First-principles data

When SnGe$_5$SeTe$_5$ (space group Cm) (+3% [001] uniaxial strain) is calculated with DFT-r2SCAN (remark: doubtful: the cells may differ in a second way, such as a distortion that only some of them made, so their differences needn't come from the stated change), the volume is 27.5 Å3/atom. When CuMgSTe (space group P4/mmm) (1.5 GPa) is calculated with DFT-HSE06, the volume is 19.5 Å3/atom. When VNbCaO$_6$ (space group Cm) is calculated with PET-OMat-S (machine-learned potential), the volume is 13.6 Å3/atom. When W$_3$Ta$_5$ (space group R32) (+1% [0001] uniaxial strain) is calculated with DFT-PBEsol, the volume is 17.3 Å3/atom. When In$_3$Co$_3$Cu$_2$ (space group P-62m) is calculated with DFT-r2SCAN, the volume is 15.9 Å3/atom. We ran PET-OMat-S (machine-learned potential) on Sc$_3$As$_2$Te (space group P6$_3$/mmc) and found that its volume is 22.2 Å3/atom. We ran DFT-r2SCAN on Cd$_2$RbCsSbAs (space group Amm2) and found that its volume is 33.6 Å3/atom. We ran DFT-r2SCAN on rhombohedral holmium oxide fluoride and found that its volume is 13.1 Å3/atom. When ramsdellite titanium(IV) oxide is calculated with r²SCAN+D3(BJ), the volume is 11.1 Å3/atom. Measurements on it find a volume of 11.43 Å³/atom (diffraction). When Heusler BiPd$_2$Y is calculated with SevenNet-0 (machine-learned potential), the volume is 21.0 Å3/atom. We ran DFT-r2SCAN on FePt$_2$Co (space group P4/mmm) and found that its volume is 13.7 Å3/atom. When SnGe$_2$ (space group P6$_2$22) is calculated with PET-OMAD-S (machine-learned potential), the volume is 21.2 Å3/atom. When TlAg$_2$RbSe$_2$ (space group C2/m) is calculated with DFT-HSE06, the volume is 28.7 Å3/atom. When Al$_5$N$_2$PAs$_2$ (space group R3m) (40% unlike-species pairs, R3m ordering) is calculated with DFT-r2SCAN, the volume is 17.0 Å3/atom. We ran SG4 on Cu6Ge (space group R-3m) and found that its volume is 11.9 Å3/atom. When InAlSi$_2$O$_6$ (space group P312) is calculated with DFT (LDA), the volume is 13.3 Å3/atom.